Calculated properties

## CrPt6Cu [P4/mmm], P4/mmm order with 33% unlike pairs
DFT-LDA results
remark: doubtful: it includes the strain energy of another functional's geometry
total energy with respect to the Fm3̄m-ordered phase: -17.86 meV atom⁻¹

## Ag₄CuIn₃ [P3m1], +1.6% (112̄0) biaxial strain
PET-OMat-S (machine-learned potential) results
volume: 19.9 Å³/atom

## KU₂Te₆ [Immm]
DFT-LDA results
density of states N(E) averaged over approximately E_F ± 0.2 eV: 1.954 states/eV per atom
spin polarisation near the Fermi level: 92.72 %
maximum spin magnetic moment on a single atom: 1.831 μ_B

## Sr₂BiNbO₆ [C2/m]
DFT (PBEsol) results
volume: 14.6 Å³/atom

## dimercury diiodide [I4/mmm], -2% (001) biaxial strain
rev-vdW-DF2 results
volume: 34.3 Å³/atom
experimental value: unstrained HgI (I4/mmm): volume = 34.92 Å³/atom (150 K, diffraction)

## KCN5O2 [Cc]
HSE06 hybrid DFT results
⟨d_NN⟩ (K site, 8-fold coordination): 3.018 Å

## thiourea (thiocarbamide) [Pnma], uniaxial [001] strain of -1.2%
r²SCAN+D3(BJ) results
remark: doubtful
hole effective mass (harmonic mean over directions): 1.220 mₑ

## Mn₂CoSn₃ [Cmmm]
r2SCAN meta-GGA results
remark: doubtful
formation enthalpy: -0.07 eV/atom

## CdP2 [Pna21], at 1 GPa
TASK results
calculated minimum direct band gap: 2.453 eV
experimental value: CdP2 (P43212) at ambient pressure: band gap = 2.02 eV (single crystal, 293 K)

## HgSbP [R3m]
HSE06 hybrid DFT results
calculated E_g: 0.00 eV

## tetragonal SnTiO3 [P4mm]
DFT (PBEsol) results
formation enthalpy: -2.39 eV/atom

## SnBiSe₃ [R3̄], +1.6% (0001) biaxial strain
rev-vdW-DF2 results
energy difference ΔE with respect to the unstrained lattice: 3.234 meV atom⁻¹
mean biaxial stress (tension positive): 1.107 GPa